rhombohedral Cd4HgS3Te2 [R3m] (+6.75% shear strain between [11-20] and [1-100]) was studied in DFT-r2SCAN, where its lowest zone-centre optic mode frequency (negative when imaginary) equals 19.56 cm^-1.
Within TASK, trigonal SnSi5C6 [P3m1] is found to have a CBM effective mass of 0.47 m0.
tetragonal HfPbSi2O8 [I-4m2] was studied in SG4, where its volume equals 11.2 Å^3/atom.
tetragonal Pb2C [I-4m2] was studied in HISS (remark: doubtful), where its density of states N(E) averaged over approximately E_F ± 0.2 eV equals 0.380 states/eV per atom.
cubic FrRbTiCl6 [F-43m] was studied in PET-MAD-S 1.6 (machine-learned potential), where its formation enthalpy equals -2.16 eV atom⁻¹.
Within DFT-r2SCAN, Hf2PdSi2 [Immm] is found to have a ρ of 10.47 g cm⁻³, an average nearest-neighbor distance of 2.534 Å, an a-axis lattice constant of 3.792 Å, a b-axis lattice constant of 5.371 Å, a lattice parameter c of 8.090 Å and an average nearest-neighbor distance at the 15-coordinate Hf site of 3.064 Å.
Within DFT (LDA), ScTaO4 [P21/c] is found to have a volume of 11.5 Å^3/atom.
Within DFT-PBEsol, Mg3ZnAg2 [P4/mmm] is found to have a formation enthalpy of -0.19 eV atom⁻¹.
SrCa2Zn2Ga2 [R-3m] was studied in DFT-PBEsol, where its C33 equals 33.32 GPa, its C44 equals 27.65 GPa, its polycrystalline Poisson's ratio ν (Hill average) equals 0.199, its polycrystalline P-wave velocity equals 4.077 km/s, its polycrystalline shear wave velocity equals 2.499 km/s and its Debye temperature from elastic constants equals 281.6 K.
Within PET-OMAD-S (machine-learned potential), tetragonal NbW5Ta2 [I4/mmm] is found to have a C44 of 81.87 GPa, a polycrystalline Poisson's ratio ν (Hill average) of 0.350, a polycrystalline P-wave velocity of 4.513 km/s, a polycrystalline shear wave velocity of 2.169 km/s and a Debye temperature from elastic constants of 286.3 K.
Within PET-MAD-S 1.6 (machine-learned potential), rhombohedral SrB2PtO6 [R-3] (at 4 GPa) is found to have a volume of 11.2 Å^3/atom.
Within DFT (LDA), rhombohedral AuGaO2 [R-3m] (at 10 GPa) is found to have a density of states N(E) averaged over approximately E_F ± 0.2 eV of 0.043 states/eV per atom.
Within rMS-RPBEl, tetragonal Rb2CdF4 [I4/mmm] is found to have a volume of 21.4 Å^3/atom.
Within DFT-PBEsol, RhSn2 [Fm-3m] is found to have a volume of 21.1 Å^3/atom. When RhSn2 (I4/mcm) is measured, the volume is 19.37 Å³/atom (diffraction).
monoclinic RbNaNb2O6 [Pm] (on the lattice of KNaNb2O6) was studied in SG4, where its theoretical lowest direct bandgap equals 2.374 eV.
Within DFT-r2SCAN, HfAuCuIn [F-43m] (on the lattice of HfPdCuIn) is found to have an EPC constant λ of 0.435 and an electron mean free path at room temperature of 7.055 nm.